At the SevenNet-0 (machine-learned potential) level, GeMg<sub>3</sub>Te<sub>4</sub> (I-42m, tetragonal) shows a bulk modulus B of 38 GPa.

At the r2SCAN+SOC level, Ba<sub>2</sub>ScSr (P4mm, tetragonal) shows a formation energy of 0.24 eV per atom.

At the r2SCAN+D3(BJ)-ATM level, BrCs<sub>2</sub>F<sub>5</sub>KMo (I4mm, tetragonal) (-3% biaxial strain in the (001) plane) shows a volume per atom of 23.1 Å^3/atom.

At the HSE06 level, CTi<sub>3</sub> (R-3c, rhombohedral) shows a volume per atom of 14.2 Å^3/atom.

According to MS2, RbAsS2 (Cc) (remark: doubtful: it includes the strain energy of another functional's geometry) has a formation energy of -0.70 eV per atom.

At the r²SCAN level, CrB<sub>4</sub> (chromium tetraboride) (Immm, orthorhombic) (+0.8% uniaxial strain along [100]) shows a cell parameter a of 2.872 angstrom, a unit-cell edge length b of 4.725 angstrom, a c-axis length of 5.456 angstrom, a mass density of 4.272 g cm⁻³, an average nearest-neighbor distance of 1.797 angstrom and a smallest first-neighbour distance of boron of 1.725 angstrom. When CrB4 (Immm) is measured, a = 2.866, b = 4.744, c = 5.477 Å (diffraction, on the paper's own axes). When unstrained CrB4 (Pnnm) is measured, the density is 4.25 g/cm³ (theoretical density).

According to BLYP, Fe2BiSbO8 (Immm) (+1.6% uniaxial strain along [100]) has a magnetic moment of 0.00 μB/atom.

According to PBEsol, Cd<sub>3</sub>MgS<sub>2</sub>Te<sub>2</sub> (Amm2, orthorhombic) has a volume per atom of 28.7 Å^3/atom.

At the r2SCAN+SOC level, AuTa (P4/nmm, tetragonal) shows a near-Fermi-level density of states (DOS, window half-width ≈ 0.2 eV) of 0.944 states/eV per atom.

According to optPBE-vdW, AlScZr<sub>2</sub> (I-4m2, tetragonal) has a formation energy of -0.27 eV per atom.

According to rev-vdW-DF2, InBi (P4/nmm) (+1.6% biaxial strain in the (001) plane) has an average v<sub>F</sub> of 6.414 10⁵ m/s and an average in-plane normal stress (+ tensile, − compressive) of 0.831 GPa.

At the PBEsol level, NaMnCl<sub>3</sub> (sodium manganese trichloride) (R-3, rhombohedral) shows a formation energy of -1.37 eV per atom. In experiments on it, the formation enthalpy is -214.5 kcal/mol (298 K, solution calorimetry).

At the HSE06@PBE level, double perovskite barium magnesium tungstate shows a calculated band gap of 4.70 eV.

At the HSE06 level, Ge<sub>2</sub>Ir (Pnnm, orthorhombic) shows a calculated band gap of 0.00 eV.

According to M06-SX, In2GaAs3 (Imm2) has a calculated direct gap E<sub>g</sub>,dir of 0.674 eV.

According to r²SCAN, A15 Nb<sub>3</sub>Si has a near-Fermi-level density of states (DOS, window half-width ≈ 0.2 eV) of 1.252 states/eV per atom.

At the r²SCAN level, AlPdSn (F-43m, cubic) shows a near-Fermi-level density of states (DOS, window half-width ≈ 0.2 eV) of 0.305 states/eV per atom and an average v<sub>F</sub> of 11.05 10⁵ m/s.

At the PET-MAD-S 1.6 (machine-learned potential) level, S<sub>8</sub>Sn<sub>2</sub>WZr (C2/m, monoclinic) shows a volume per atom of 23.5 Å^3/atom.

According to r2SCAN0, MgSb2O6 (P-31m) has a calculated direct gap E<sub>g</sub>,dir of 5.576 eV. In the lab, MgSb2O6 (P42/mnm) shows a band gap of 4.05 eV (powder, UV-vis diffuse reflectance).

According to r²SCAN, AlCu<sub>2</sub>Mg<sub>2</sub> (Immm, orthorhombic) has a mass density of 4.157 g cm⁻³, an average nearest-neighbor distance of 2.552 angstrom, a cell parameter a of 4.089 angstrom, a unit-cell edge length b of 5.097 angstrom, a c-axis length of 7.769 angstrom and an average Cu-site bond length (10 nearest neighbors) of 2.669 angstrom.

At the MS1 level, Cs3Rb3Au4I2 (C2/m) (remark: doubtful) shows a directionally averaged hole effective mass (harmonic mean) of 1.965 m0.

At the PET-OMAD-S (machine-learned potential) level, GaPt<sub>2</sub>SiZn<sub>4</sub> (P-6m2, hexagonal) shows an elastic constant C<sub>44</sub> of 29.00 GPa, a VRH Poisson's ratio of 0.355, a longitudinal wave velocity of the polycrystalline aggregate of 4.283 km/s, an aggregate shear-wave velocity V<sub>S</sub> of 2.029 km/s and a Debye temperature from elastic constants of 274.6 K.

At the SCAN+rVV10 level, BaCaB2O5 (C2) (remark: doubtful) shows a directionally averaged hole effective mass (harmonic mean) of 3.015 m0.

At the r2SCAN+D3(BJ) level, Hf<sub>2</sub>PtS<sub>3</sub>SeTe<sub>2</sub> (Cm, monoclinic) shows a formation energy of -1.07 eV per atom.

At the r²SCAN level, Ga<sub>2</sub>Ir<sub>3</sub>Zn (P4/mmm, tetragonal) shows a near-Fermi-level density of states (DOS, window half-width ≈ 0.2 eV) of 0.162 states/eV per atom.

At the PET-OMAD-S (machine-learned potential) level, C<sub>2</sub>P<sub>2</sub>Ti<sub>3</sub>V (P3m1, trigonal) (remark: without LO-TO splitting) shows a highest optical phonon frequency at Γ of 620 cm^-1.

According to MACE-MPA-0 (machine-learned potential), B2 AuMg (Pm-3m, cubic) (+2.25% biaxial strain in the (001) plane) (remark: without LO-TO splitting) has a highest optical phonon frequency at Γ of 178 cm^-1.

At the HSE06 level, Cd<sub>3</sub>HgSeTe<sub>5</sub>Zn<sub>2</sub> (Cm, monoclinic) shows a formation energy of -0.57 eV per atom.

At the LDA level, SrCO3 (R3m) (remark: doubtful: it includes the strain energy of another functional's geometry) shows a formation energy of -2.58 eV per atom. As measured, SrCO3 (Pnma) has a formation enthalpy of -1218.4 kJ/mol (298 K).

At the vdW-DF3-opt2 level, SnSe (Fmm2) (at 1 GPa) shows a near-Fermi-level density of states (DOS, window half-width ≈ 0.2 eV) of 0.133 states/eV per atom.

At the r²SCAN level, HfSiO4 (I41/amd) (+2% biaxial strain in the (100) plane) shows a c-axis length of 6.091 angstrom, a mass density of 6.744 g cm⁻³, an average nearest-neighbor distance of 1.714 angstrom, a smallest first-neighbour distance of silicon of 1.635 angstrom, a longest Si–neighbour distance in the first coordination sphere of 1.638 angstrom and an ε<sub>⊥</sub> (normal to the (100) plane) of -0.988 %. Experimentally, unstrained HfSiO4 (hafnon, zircon type, I41/amd) has a density of 7 g/cm³. Experimentally, unstrained HfSiO4 (zircon, I41/amd) has a = 6.572, c = 5.963 Å.

At the r²SCAN level, Al<sub>2</sub>AsGa<sub>3</sub>Sb<sub>4</sub> (R3m, rhombohedral) (-1.6% uniaxial strain along [0001]) shows a lowest zone-center optical phonon frequency (negative if imaginary) of 35.44 cm^-1.